Computed values

* GaAl2As2P (Cm), +2.4% uniaxial strain along [100]: HSE06@PBE calculated energy gap 1.97 eV
* MnVAs$_{2}$ (P-3m1): WC calculated energy gap 0.00 eV
* InGa$_{3}$TeSe$_{3}$ (P3m1), +2% uniaxial strain along [11-20]: B3LYP (remark: doubtful: the step to a band edge, which was taken from another method's bands, may not hold here) calculated energy gap 0.60 eV
* BaCaF$_{2}$I$_{2}$ (R3m): PBE+D3 calculated energy gap 3.72 eV
* InBAlN$_{3}$ (P2$_{1}$), -3.6% uniaxial strain along [010], other dimensions held: WC calculated energy gap 2.52 eV
* Ba2HfTaO6 (P4/mmm), -1.2% uniaxial strain along [001]: GGA-PBE calculated energy gap 0.00 eV
* TiSi$_{7}$C$_{8}$ (P3m1), -4.5% biaxial strain in the (0001) plane: GGA-PBEsol calculated energy gap 0.29 eV
* Cd4SeS3 (P-43m): HSEsol calculated energy gap 1.84 eV
* Al$_{2}$NAs (P3m1): HSE calculated energy gap 0.00 eV
* Rb2AgInCl6 double perovskite (Fm-3m): r²SCAN calculated energy gap 1.52 eV
* NiCuAl5 (R3m): GGA-PBEsol calculated energy gap 0.00 eV
* ordered Sc$_{0.5}$Ga$_{0.5}$N (P3m1): GW (G0W0@PBE) calculated energy gap 2.72 eV
* ZrMoC$_{2}$ (P4/mmm): r²SCAN calculated energy gap 0.00 eV
* α-stannous selenide (Pnma), +2.4% biaxial strain in the (100) plane: LDA calculated energy gap 0.54 eV [observed: unstrained SnSe (Pnma): band gap = 0.9 eV (indirect)]
* PbMgSSe (P-6m2): LDA calculated energy gap 0.42 eV
* PbCdTe$_{2}$ (Pmn2$_{1}$): WC calculated energy gap 0.00 eV
* monoclinic GaAlO$_{3}$, +3.6% shear strain between [001] and [010]: GGA-PBE calculated energy gap 3.15 eV [observed: GaAlO3 (alloy, R-3c): band gap = 6.45 eV (film, XPS energy-loss onset)]
* ordered W$_{0.25}$Mo$_{0.75}$Te$_{2}$ (P-6m2): HSE calculated energy gap 1.13 eV
* ScIn$_{2}$AlO$_{6}$ (R3), +2% uniaxial strain along [1-100]: GGA-PBEsol calculated energy gap 2.48 eV
* ordered W$_{0.75}$Mo$_{0.25}$S$_{2}$ (Pmm2), -0.5% biaxial strain in the (010) plane: HSE06@PBE calculated energy gap 1.32 eV [observed: W0.75Mo0.25S2 (alloy, P63/mmc): band gap = 2.27 eV (1 layer, 300 K, scanning tunnelling spectroscopy)]
* AuTaN2 (R-3m): LDA+U (remark: doubtful: the gap is so narrow that the bands may be crossed or inverted) calculated energy gap 0.11 eV
* Ba$_{2}$GaTaN$_{4}$ (P4mm): HSE06@PBE calculated energy gap 2.10 eV
* MnSbO3 (R3m), -1% biaxial strain in the (0001) plane: GGA-PBEsol calculated energy gap 0.00 eV
* matlockite PbFCl: HSE06@PBE calculated energy gap 4.44 eV [observed: optical gap = 4.59 eV (single crystal, transmission edge)]